Calculated properties

HSE06 gives Mo₂S₃Se [Pm] (remark: doubtful: it includes the strain energy of another functional's geometry) a ΔEf of -0.72 eV atom⁻¹.
PBEsol gives CuGaTeSe [Cc] a polycrystalline shear modulus in the Voigt-Reuss-Hill approximation of 28.36 GPa, a VRH Young's modulus of 73.93 GPa, a highest Γ-point phonon frequency of the simulation cell of 233.2 cm^-1, a ΔH_mix relative to CuGaSe₂ (I4̄2d) and CuGaTe₂ (I4̄2d) of 11.36 meV per atom, a Hill-averaged Poisson ratio of 0.303 and a vL (polycrystal) of 4.139 km/s.
HSE06 gives MgScGa [P63/mmc] a theoretical band gap of 0.00 eV.
PBEsol gives Li₂GaScO₄ [P2/m] a static εr of 21.3.
PBEsol predicts that CsAuCdSe2 [Cmme] (-1.5% biaxial strain in the (001) plane) has an E_strain of 1.082 meV per atom and a mean in-plane stress (negative in compression) of -0.397 GPa.
HSE03+SOC predicts that Al₄NSb₃ [I4̄2m] (+4.5% axial strain along [110] at fixed cross-section) has a theoretical min. direct gap of 0.475 eV, an E_strain of 18.47 meV per atom and an applied uniaxial stress (σ > 0 for tension) of 5.516 GPa.
r²SCAN+D3(BJ) predicts that K₂In₂SiGe₃O₁₂ [P1] (remark: doubtful) has a hole conductivity effective mass (directional harmonic mean) of 4.462 m_e.
r2SCAN predicts that CuHg₂BS₄ [I4̄] (uniaxial [100] strain of +0.75%) has a frequency of the lowest Γ-point optical mode (negative values denote imaginary frequencies) of 34.54 cm^-1.
PBEsol gives YZrTi₂P₂ [I4mm] a B0 of 132 GPa.
When HgO (montroydite, Pnma) is measured, the band gap is 1.9 eV. HSE12s predicts that HgO [P6₃mc] has a theoretical band gap of 0.00 eV.
r2SCAN gives ZnSb₂ [I4₁22] a frequency of the lowest Γ-point optical mode (negative values denote imaginary frequencies) of 50.11 cm^-1.
TM predicts that tetragonal LaVO₄ [I4₁/amd] has a ΔEf of -3.08 eV atom⁻¹.
r2SCAN gives Ag₃NbSe₄ [P4̄3m] a ΔEf of -0.50 eV atom⁻¹.
vdW-DF-C09 predicts that NaO₃ [P2₁] (+1% axial strain along [001] at fixed cross-section) has a density of electronic states g(E) within roughly 0.2 eV on either side of the Fermi level of 1.133 states/eV per atom, an E_strain of 0.135 meV per atom and an applied uniaxial stress (σ > 0 for tension) of 0.376 GPa.
SevenNet-l3i5+D3(BJ) (machine-learned potential) predicts that Hf2PtSe3STe2 [Cm] (remark: without LO-TO splitting) has a maximum zone-center phonon frequency (no LO-TO splitting) of 294 cm^-1.
PBEsol predicts that Cs₂KZrOH₅ [I4mm] has a frequency of the lowest Γ-point optical mode (negative values denote imaginary frequencies) of -101.6 cm^-1, a ⟨ε∞⟩ of 3.337, an orientationally averaged refractive index in the long-wavelength limit of 1.827 and a linear birefringence (e-ray index minus o-ray index) of 0.003.
GAM gives HfPtCuZn [F4̄3m] (fixed TaPtCuZn cell) a density of electronic states g(E) within roughly 0.2 eV on either side of the Fermi level of 0.557 states/eV per atom and an average vF of 4.542 10⁵ m/s.
r2SCAN predicts that Sc4Ga3N7 [R3m] (on the lattice of Sc4In3N7) (remark: without LO-TO splitting) has a maximum zone-center phonon frequency (no LO-TO splitting) of 603 cm^-1.
r2SCAN predicts that SrCdSi [I4̄m2] (fixed SrAgSi cell) has a room-temperature resistivity of 59.8 μΩ cm.
PET-OMat-S (machine-learned potential) predicts that LuSc3GaN5 [R3m] has a B0 of 188 GPa.
In the lab, LaH2 (Fm-3m) shows a volume of 15.00 Å³/atom (diffraction). SevenNet-l3i5 (machine-learned potential) gives fluorite-type LaH2 [Fm-3m] a mean atomic volume of 15.1 Å³/atom.
HSE06 gives BaZn₂GeGa [I4mm] a C33 of 93.09 GPa, a C44 of 54.59 GPa, a Hill-averaged Poisson ratio of 0.187, a vL (polycrystal) of 4.220 km/s, a transverse sound velocity vt of the polycrystalline aggregate of 2.620 km/s and a Debye characteristic temperature from elastic data of 306.7 K.
r2SCAN gives PdSiGe [Pmn21] a frequency of the lowest Γ-point optical mode (negative values denote imaginary frequencies) of 63.07 cm^-1.
HSEsol predicts that Na₂MgHgF₆ [R3] (uniaxial [11̄00] strain of -1%) has a theoretical min. direct gap of 4.985 eV.